Simulation summary

We ran GGA-PBE on Ge at the P position (next to 1 Al and 3 Ga) in AlGa2P2Sb in P3m1 (1 in 8) and found that its lattice parameter a is 4.045 Å, its unit-cell edge length c is 10.15 Å, its ⟨d⟩ from the doped site to its 4 NNs is 2.443 Å and its relative variation of the volume per atom is 0.315 %.
We ran GGA-PBEsol on a (001) slab of zincospiroffite (Zn2Te3O8) (17.3 Å film) and found that its surface energy σ is 0.41 J/m2.
We ran HSE06@PBE on a sheet of 4H-PbI2 in P63mc (1 layer) and found that its calculated minimum direct band gap is 3.598 eV. When PbI2 (P63mc) is measured, the optical gap is 2.58 eV (nanostructure, 3 layers, 3 nm, 4 K, exciton photoluminescence peak wavelength).
When a (100) slab of CuCa2O2Cl2 in I4/mmm (5.7 Å film) is calculated with r²SCAN, the calculated bandgap is 0.00 eV. Measurements on bulk CuCa2O2Cl2 (I4/mmm) find a band gap of 2.0 eV (single crystal, 77 K, scanning tunnelling spectroscopy).
When Zn at the In position in ordered In0.5Al0.5As in R3m (under -1.2% of biaxial strain in the (0001) plane ({111} on the underlying cubic axes), 1 in 7) is calculated with GGA-PBE, the substitution energy is 0.37 eV.
When Al4C2SO in Pm is calculated with GGA-PBEsol, the atomic volume is 14.2 Å³/atom.
We ran LDA on a (001) slab of rock-salt NaF in Fm-3m (4.5 Å film) and found that its calculated bandgap is 5.84 eV. In experiments on bulk NaF (NaCl structure, Fm-3m), the band gap is 11.6 eV.
We ran PBE+D3 on the (100) surface of Ga3N2As in I-4m2 (3.5 Å film) and found that its DOS within ~0.2 eV of E_F is 0.110 states/eV per atom.
When neutral antisite Se on the Te sublattice in ordered InTe0.5Se0.5 in R3m (28-atom cell) is calculated with r2SCAN+D3(BJ), the calculated largest energy gap near the Fermi level is 0.571 eV and the calculated electronic gap between occupied and empty levels is 0.571 eV.
When a (010) slab of Zn2Na2S3 in P21/c (10.6 Å film) is calculated with SCAN (remark: doubtful: it includes the strain energy of another functional's geometry), the surface energy σ is 0.46 J/m2.
When a (10-10) slab of Sn4Cu3Au in P-3m1 (3.7 Å film) is calculated with GGA-PBEsol (remark: doubtful: it includes the strain energy of another functional's geometry), the surface energy σ is 0.82 J/m2.
We ran r²SCAN on a (100) slab of NiPtSi2 in Pmn21 (3.5 Å film) and found that its average nearest-neighbour interatomic distance is 2.223 Å, its extent of the slab's atomic coordinates along the surface normal is 1.698 Å and its minimum distance between any two atoms is 2.177 Å.
We ran r²SCAN on a neutral missing Pb atom (next to 4 Si) in Pb3Si2C in I-4m2 (30-atom cell) and found that its average outward relaxation of the first-neighbor shell around the defect is -1.128 Å and its maximum host-atom displacement is 1.205 Å.
When a (010) slab of NiPtGeSi in Pmc21 (18.0 Å film) is calculated with GGA-PBE, the work function Φ is 4.67 eV.
We ran r2SCAN+D3(BJ)-ATM on a (010) slab of ordered NbAs0.5P0.5 in Pc (4.8 Å film) and found that its surface energy σ is 2.01 J/m2.
We ran GGA-PBEsol on CdSrSbF in P4/nmm and found that its atomic volume is 22.9 Å³/atom.
We ran GGA-PBEsol on Y substituting for Sr in SrCrO4 in P21/c (1 in 4) and found that its substitution energy is -0.71 eV.
We ran GGA-PBEsol on Si at the Al position (site 1 of 2) in Al2Ga2AsSb3 in R3m (1 in 8) (remark: doubtful) and found that its DOS within ~0.4 eV of E_F is 0.104 states/eV per atom.
When a (001) slab of Cr3Se4 in C2/m (11.2 Å film) is calculated with GGA-PBEsol, the calculated bandgap is 0.00 eV.
When TaHfC2 in R-3m is calculated with LDA, the lattice parameter a is 3.174 Å, the unit-cell edge length c is 15.61 Å, the ρ is 14.03 g/cc, the average nearest-neighbour interatomic distance is 2.234 Å and the minimum distance between any two atoms is 2.221 Å. Experiment gives Ta0.5Hf0.5C (alloy, rock salt, Fm-3m) a density of 13.6 g/cm³ (X-ray diffraction).
We ran r2SCAN+D3(BJ) on an atomically thin sheet of TaZrS2Se2 in Pm (1 layer) and found that its energy of cleavage is 0.41 J/m2.
When an atomically thin sheet of GeBi2Te4 (under +1% of biaxial strain in its plane) is calculated with PW91, the CBM depth below vacuum is 4.28 eV.
We ran revPBE on a film, in (111) orientation, of CoSi2 (about 12 Å thick, with V for the outermost Si) (remark: doubtful) and found that its DOS within ~0.2 eV of E_F is 0.435 states/eV per atom.
We ran GGA-PBE on a film, in (10-10) orientation, of Nb2TaN3 (about 7 Å thick ({11-20} on the underlying hexagonal axes), with As for the outermost N) and found that its DOS within ~0.2 eV of E_F is 0.534 states/eV per atom.
When ordered ZnSe0.8Te0.2 in R3m is calculated with LDA, the directionally averaged hole effective mass (harmonic mean) is 0.237 mₑ, the G_VRH is 29.38 GPa, the modulus of elasticity (Hill average) is 76.94 GPa, the elastic stiffness c11 is 114.3 GPa and the elastic stiffness c12 is 47.09 GPa.
When P substituting for S (site 2 of 2) in Pb4S3Se in R-3m (1 in 12) is calculated with revPBE, the calculated largest energy gap near the Fermi level is 0.316 eV and the calculated electronic gap between occupied and empty levels is 0.000 eV.
We ran GGA-PBEsol on vacancy-ordered double perovskite PtCs2I6 and found that its lattice parameter a is 11.28 Å. Experimentally, it has a = 11.361 Å (diffraction).
We ran GGA-PBE on ordered Ta0.5Nb0.5C in R-3m and found that its DOS within ~0.2 eV of E_F is 0.345 states/eV per atom and its average electron speed at the Fermi level is 7.493 10⁵ m/s.
When a neutral missing O atom (site 2 of 16) in Mo4SrBa3O16 in P1 (24-atom cell, from the pure elements) is calculated with GGA-PBE (remark: doubtful: it includes the strain energy of another functional's geometry), the ΔE_f is 5.08 eV.
When Au4Zn3Cd in R-3m is calculated with GGA-PBEsol, the DOS within ~0.4 eV of E_F is 0.300 states/eV per atom and the excess enthalpy over a mechanical mixture of R-3m AuCd and R-3m AuZn is 23.83 meV per atom.
When an atomically thin sheet of WSSe in Imm2 (1 layer) is calculated with PBE+D3(BJ), the ionization potential is 5.31 eV.
When N at the O position (1-fold site) in Ga3PO7 in R3m (1 in 21) is calculated with GGA-PBE, the net μ_spin per cell is 1 Bohr magnetons and the largest local spin magnetic moment μ_spin is 0.555 Bohr magnetons.